{"formula": "arsenopyrite-type RhP2", "sg": "P21/c", "case": "(100) surface, 15.8 Å film", "xc": "HISS", "remark": "doubtful: it includes the strain energy of another functional's geometry", "specific surface energy [J m⁻²]": 1.40}
{"formula": "BaCu₂P₂", "sg": "I4/mmm", "xc": "PBEsol", "remark": "without LO-TO splitting", "highest Γ-point phonon frequency [cm-1]": 291}
{"formula": "Co4NiAg3", "sg": "Cmmm", "xc": "LDA", "average DOS within approximately ±0.4 eV of the Fermi level [states/eV per atom]": 1.268, "DOS spin polarization near E_F [%]": -74.34, "largest single-site spin moment (m_max) [Bohr magnetons]": 1.662, "E_MAE (easy axis > 0) [meV per atom]": -0.055, "MCA energy density (+ easy axis, − easy plane) [MJ/m³]": -0.718, "orbital magnetic moment μ_L of the most magnetic species [Bohr magnetons]": 0.113}
{"formula": "MgAsSe₃", "sg": "R-3", "xc": "CAM-B3LYP", "onset of the high-absorption region (α ≥ 10/μm) [eV]": 5.473, "R at 589 nm [%]": 15.87, "refractive index at 589 nm": 2.324, "k (589 nm)": 0.000, "refractive index at 193 nm": 2.760, "k (193 nm)": 1.098}
{"formula": "Sc₅Ru₄Ga", "sg": "P4/mmm", "xc": "HISS", "average DOS within approximately ±0.2 eV of the Fermi level [states/eV per atom]": 0.439}
{"formula": "YRuAl₁₁", "sg": "C2/m", "case": "Sr_Y, substitution level 1/4", "xc": "r2SCAN", "average DOS within approximately ±0.4 eV of the Fermi level [states/eV per atom]": 0.376}
{"formula": "PdPtSb2", "sg": "P-3m1", "case": "(10-10) surface, 10.7 Å film", "xc": "HSE06", "electron work function [eV]": 4.65}
{"formula": "ordered Ba₀.₅Sr₁.₅NiO₄", "sg": "Amm2", "xc": "PET-OMat-S (machine-learned potential)", "isotropic shear modulus μ (Hill approximation) [GPa]": 45.08, "Hill-averaged Young's modulus [GPa]": 116.4, "ω_max(Γ) of the simulation cell [cm-1]": 492.6, "Ba₂NiO₄–Sr₂NiO₄ mixing energy (I4/mmm endmembers as reference) [meV per atom]": 11.41, "Poisson's ratio from the Hill-averaged bulk and shear moduli": 0.291, "isotropic aggregate V_P [km s⁻¹]": 5.284}
{"formula": "Si3C", "sg": "P-3m1", "case": "As substituting for Si (next to 1 C), 16.7% As", "xc": "LDA", "average DOS within approximately ±0.4 eV of the Fermi level [states/eV per atom]": 0.188}
{"formula": "Ca₂Nb₂O₇", "sg": "C2/m", "xc": "r2SCAN+rVV10", "formation enthalpy [eV per atom]": -3.19, "measured": "Ca2Nb2O7 (P21): formation enthalpy -3346 kJ/mol, or -3.153 eV/atom (298.15 K)"}
{"formula": "Pt₃TeS₂Se₃", "sg": "Cm", "xc": "r2SCAN+D3(BJ)", "average interlayer distance d [Å]": 5.269}
{"formula": "Ti₃Nb₃Al₁₀", "sg": "Cmmm", "xc": "PBEsol", "average DOS within approximately ±0.4 eV of the Fermi level [states/eV per atom]": 0.538}
{"formula": "Ba₂Ca₇", "sg": "P-31m", "xc": "HSE06", "theoretical E_g [eV]": 0.00}
{"formula": "Sc₄SbS₃", "sg": "P6₃/mmc", "case": "neutral Sb_Sc (next to 3 S and 3 Sb), 48-atom supercell, elemental reference states", "xc": "PET-OMAD-S (machine-learned potential)", "formation energy [eV]": 3.50}
{"formula": "Pd5AuIn3", "sg": "P63/mcm", "case": "Cu substituting for Pd (14-fold site), 1 in 20", "xc": "r2SCAN", "average DOS within approximately ±0.4 eV of the Fermi level [states/eV per atom]": 0.339}
{"formula": "hexagonal ZrO", "sg": "P-62m", "case": "Zn_Zr (6-fold site), substitution level 1/18", "xc": "PET-MAD-S 1.6 (machine-learned potential)", "substitution energy [eV]": 3.62}